Calculated properties

rhombohedral boron carbide by SCAN → P-wave velocity 14.0 km s⁻¹, shear-wave speed 8.75 km s⁻¹, Debye temperature 1473 K [expt.: longitudinal speed of sound = 13.9 km/s (typical polycrystalline ceramic, density 2.52 g/cm3), transverse speed of sound = 8.54 km/s (300 K), Debye temperature = 1370 K (calorimetric)]
iridarsenite (IrAs2) (space group P21/c) by LAK → ΔEf -0.51 eV per atom
hexagonal close-packed ruthenium by r²SCAN0 → isotropic modulus of rigidity 246 GPa, orientation-averaged Young's modulus 609 GPa, isotropic transverse contraction ratio 0.238, elastic stiffness constant C11 700 GPa, elastic stiffness constant C12 223 GPa, elastic stiffness constant C13 214 GPa [expt.: shear modulus = 173 GPa (hcp, 298 K, annealed), Young's modulus = 414 GPa (static), Poisson's ratio = 0.25 (hcp), C11 = 576.3 GPa (hexagonal, single crystal, 293 K, ultrasonic), C12 = 187.8 GPa (hcp), C13 = 168.2 GPa (hcp)]
chalcopyrite copper indium diselenide by LDA → P-wave velocity 4.13 km s⁻¹, shear-wave speed 2.02 km s⁻¹, Debye temperature 234 K [expt.: longitudinal speed of sound = 3.77 km/s (diamond-like, literature experiment), transverse speed of sound = 2.1 km/s (diamond-like, literature experiment), Debye temperature = 222 K (limit T to 0 K)]
silicon pyrophosphate (space group Pa-3) by r²SCAN0 → ΔEf -2.55 eV per atom
VLaI₅O₁₆ (space group P2₁/c) by PBE0 → calculated minimum direct band gap 4.55 eV
Cu₄KAsS₄ (space group P2₁) by GGA-PBE → calculated minimum direct band gap 1.28 eV
RbH₃Se₂O₆ (space group P2₁2₁2₁) by vdW-DF3-opt2 → ΔEf -1.13 eV per atom
bcc vanadium by r²SCAN+D4 → P-wave velocity 6.07 km s⁻¹, shear-wave speed 2.15 km s⁻¹, Debye temperature 295 K [expt.: longitudinal speed of sound = 6 km/s (polycrystal, 293 K), transverse speed of sound = 2774 m/s (293 K), Debye temperature = 380 K (calorimetric, low-temperature limit)]
PdIn (space group Pm-3m) by rev-vdW-DF2 → a-axis length 3.278 angstrom [expt.: a = 3.243 Å]
wurtzite CdS (space group P63mc) by r²SCAN0 → cell volume per atom 25.1 Å^3/atom [expt.: volume = 25.12 Å³/atom (diffraction)]
alpha-magnesium bismuthide by SCAN → elastic stiffness constant C33 73.8 GPa, elastic stiffness constant C44 14.9 GPa, elastic stiffness constant C66 16.3 GPa
Cu₃SbSe₃ (space group Pnma) by r²SCAN → a-axis length 8.017 angstrom, unit-cell parameter b 10.604 angstrom, c-axis lattice parameter 6.829 angstrom [expt.: a = 7.981, b = 10.604, c = 6.834 Å (powder, X-ray diffraction, on the paper's own axes)]
sulvanite VCu₃S₄ (space group P-43m) by r²SCANh (remark: without LO-TO splitting) → highest Γ-point phonon frequency 461 1/cm
Tl4Ta2S11 (space group P-1) by vdW-DF-cx → ΔEf -0.59 eV per atom
Cu₃Bi₆S₁₀I (space group Pnma), geometry: r2SCAN by r²SCAN with spin-orbit coupling → calculated band-gap energy 0.49 eV